PBEsol gives orthorhombic TlGaPAs [Pmm2, orthorhombic] a ΔEf of -0.05 eV/atom.
SevenNet-0 (machine-learned potential) gives cubic VZn3 [Pm-3m, cubic] (-4.5% isotropic strain within the (001) plane) a lowest optical phonon frequency at Γ (imaginary shown as negative) of 120.2 cm⁻¹.
RPBE gives rhombohedral SrZrPt2Bi2 [R3m, rhombohedral] (+0.75% isotropic strain within the (0001) plane) a N(E) within ~0.2 eV of EF of 0.106 states/eV per atom.
SevenNet-0 (machine-learned potential) predicts that lonsdaleite (carbon) [P6_3/mmc, hexagonal] (-0.8% isotropic strain within the (0001) plane) has a cell volume per atom of 5.6 Å³ per atom. Measurements on unstrained C (P63/mmc) find a volume of 5.56 Å³/atom (diffraction).
PBEsol predicts that monoclinic Mn2CoNiP2 [P2_1/m, monoclinic] has a N(E) within ~0.4 eV of EF of 0.584 states/eV per atom, a spin polarization P close to the Fermi level of -40.96 % and a largest on-site spin moment of 2.365 μB.
PBE gives monoclinic In8P6AsSb [Cm, monoclinic] an a-axis lattice constant of 28.15 Å, a cell length b of 4.291 Å, a c lattice constant of 7.439 Å, a D_calc of 4.827 g/cm3, an average nearest-neighbor distance ⟨dNN⟩ of 2.600 Å and a conventional unit-cell parameter β of 95.08 degrees.
PBE+U predicts that cubic Gd4CoAl [F-43m, cubic] has a ΔEf of -0.21 eV/atom.
PBEsol predicts that monoclinic KCuH2O2 [C2, monoclinic] has an average distance from the K site to its 4 nearest neighbors of 2.654 Å.
RPBE predicts that MnS2 [Pa-3] has a magnetization M of 0.34 μB/atom.
PBEsol predicts that monoclinic Al8C3Sn3 [C2/m, monoclinic] (under 7.5 GPa) has a N(E) within ~0.4 eV of EF of 0.256 states/eV per atom.
PBEsol predicts that rhombohedral HfSn3S8 [R-3m, rhombohedral] has a ΔEf of -0.67 eV/atom.
PBEsol predicts that SiO2 [Fd-3m] has a cell volume per atom of 17.4 Å³ per atom. In experiments on it, the volume is 15.04 Å³/atom (diffraction).
PBE predicts that tetragonal Hf5SiN8 [I-4, tetragonal] (remark: doubtful: it includes the strain energy of another functional's geometry) has a ΔEf of -1.34 eV/atom.
LDA predicts that monoclinic ScB7N8 [Cm, monoclinic] (under uniaxial strain of +3% in the [010] direction) has a theoretical lowest direct band-gap energy E_dir of 1.587 eV.
PBEsol0 gives WSTe [P-6m2] (+3.6% uniaxial strain along [11-20]) (remark: doubtful: it includes the strain energy of another functional's geometry) an E_strained − E_unstrained of 19.03 meV per atom.
rSCAN gives tetragonal LiMnAs [P4/nmm, tetragonal] (+0.5% isotropic strain within the (001) plane) a largest on-site spin moment of 4.085 μB, an E_strained − E_unstrained of 0.253 meV per atom and a mean in-plane stress σ∥ (positive = tensile) of 0.545 GPa. When LiMnAs (P4/nmm) is measured, the ordered moment is 3.72 μB (for Mn, at 1.6 K, by neutron diffraction, on a powder).
r2SCAN predicts that tetragonal Al3Te2S [I4/mmm, tetragonal] (under 3 GPa) has an a-axis lattice constant of 3.960 Å, a c lattice constant of 16.55 Å, a D_calc of 4.711 g/cm3, an average nearest-neighbor distance ⟨dNN⟩ of 2.615 Å and an average distance from the Al site to its 6 nearest neighbors of 2.793 Å.
MACE-MPA-0+D3(BJ) (machine-learned potential) gives RbAgO [I4/mmm] (-1.5% biaxial strain in the (001) plane) a cell volume per atom of 24.1 Å³ per atom. In the lab, unstrained RbAgO (I4/mmm) shows a volume of 23.74 Å³/atom (diffraction).
PBE gives W3MoO12 [I4mm] (+1.5% biaxial strain in the (100) plane) (remark: doubtful: the gap is so narrow that the bands may be inverted) a conduction-band effective mass of 0.23 m_e.
PBEsol predicts that tetragonal barium indium niobate [P4/mmm, tetragonal] (+2% isotropic strain within the (001) plane) (remark: doubtful: the gap is so narrow that the bands may be inverted) has a conduction-band effective mass of 0.46 m_e.
PBE predicts that NbRuB [P-62m] (+1.5% uniaxial strain along [11-20]) has a cell volume per atom of 12.4 Å³ per atom.
PBE+D3(BJ) gives orthorhombic WMoSTe2Se [Pmn2_1, orthorhombic] (+3.6% isotropic strain within the (010) plane) (remark: doubtful: the gap is so narrow that the bands may be inverted) a harmonic average of the effective mass of holes over crystal directions of 0.850 m_e.
LDA gives hexagonal TaFeGe [P-62m, hexagonal] (ISPIN = 1) a N(E) within ~0.4 eV of EF of 0.753 states/eV per atom.
PBE predicts that Zr2TiMoSi8 [P2] (+1% uniaxial strain along [100]) has a maximum distance from Si to its first-shell neighbors of 2.961 Å and a strain averaged over the two transverse directions of -0.249 %.
PBE predicts that rhombohedral NaAgClBr [R3m, rhombohedral] has an incompressibility of 28 GPa.
WC gives CoCu2 [I4/mmm] (+2% biaxial strain in the (110) plane, other dimensions held) a N(E) within ~0.2 eV of EF of 0.827 states/eV per atom, a ⟨vF⟩ of 3.534 10⁵ m/s, a spin polarization P close to the Fermi level of -61.67 % and a largest on-site spin moment of 1.653 μB.
PBE gives orthorhombic ordered Ta0.5Nb0.5N [Pmm2, orthorhombic] (+1.2% isotropic strain within the (100) plane) a N(E) within ~0.4 eV of EF of 0.094 states/eV per atom, an E_strained − E_unstrained of 7.072 meV per atom and a mean in-plane stress σ∥ (positive = tensile) of 8.615 GPa.
r2SCAN predicts that rock-salt PbSe [Fm-3m] (+0.8% biaxial strain in the (001) plane) has a conduction-band effective mass of 0.15 m_e. Experimentally, unstrained PbSe (Fm-3m) has an electron mass of 0.07 m_e (300 K).
PBE predicts that monoclinic YInN2 [C2/m, monoclinic] has a cell volume per atom of 14.0 Å³ per atom.
SevenNet-l3i5 (machine-learned potential) predicts that monoclinic ZrNb2N3 [C2/m, monoclinic] has a ΔEf of -1.20 eV/atom.
PBE0 predicts that cubic potassium bismuthide (under uniaxial strain of +1% in the [110] direction) has a theoretical Eg of 1.36 eV.
PBEsol gives 4H-copper [P6_3/mmc, hexagonal] a ⟨vF⟩ of 9.753 10⁵ m/s.